Calculated properties

PET-OMAD-S (machine-learned potential) gives In3P2As (space group P3m1, #156) an average volume per atom of 26.3 Å3/atom.
DFT (PBE) gives hexagonal titanium diboride an average volume per atom of 8.6 Å3/atom. Experimentally, it has a volume of 8.55 Å³/atom (diffraction).
PET-OMat-S (machine-learned potential) gives NbSiAs (space group P4/nmm, #129) (at 6 GPa) an average volume per atom of 15.8 Å3/atom. When NbSiAs (P4/nmm) at ambient pressure is measured, the volume is 16.04 Å³/atom (diffraction).
DFT (PBE) predicts that magnesium germanium nitride (MgGeN2) (space group R-3m, #166) has an average volume per atom of 9.7 Å3/atom.
DFT (PBE) gives B2 RuZr an average volume per atom of 17.5 Å3/atom. When it is measured, the volume is 17.21 Å³/atom (diffraction).
DFT (PBE) predicts that monteponite (cadmium oxide) (at 6 GPa) has an average volume per atom of 13.2 Å3/atom. In experiments on CdO (Fm-3m) at ambient pressure, the volume is 12.95 Å³/atom (diffraction).
r²SCAN+rVV10 gives zinc telluride (ZnTe) an average volume per atom of 28.2 Å3/atom. Experiment gives ZnTe (F-43m) a volume of 28.22 Å³/atom (diffraction).
DFT (PBEsol) predicts that MgZnSe2 (space group P63mc, #186) has an average volume per atom of 24.3 Å3/atom.